Au3 Cu7 in P-1, no. 2 / r²SCAN / lattice parameter a 3.762 angstrom / unit cell dimension b 5.334 angstrom / cell length c 7.069 angstrom
Cu3Al in I4/mmm, Pd substituting for Cu (site 2 of 2), 16.7% Pd / HSE06 / DOS within ~0.4 eV of E_F 0.254 states/eV per atom
Rb1 S2 Sb1 in P-1, no. 2, (010) facet, 9.2 Å thick film / TM / ionization potential 4.90 eV
As2 In3 P1 in P6_3mc, no. 186 / SCAN0 / calculated largest spacing between adjacent energy levels near the Fermi level 1.511 eV / calculated HOMO-LUMO gap 1.511 eV [measured: As2 In3 P1 (alloy, F-43m): band gap 0.7 eV (0 K, transmission edge and photoluminescence)]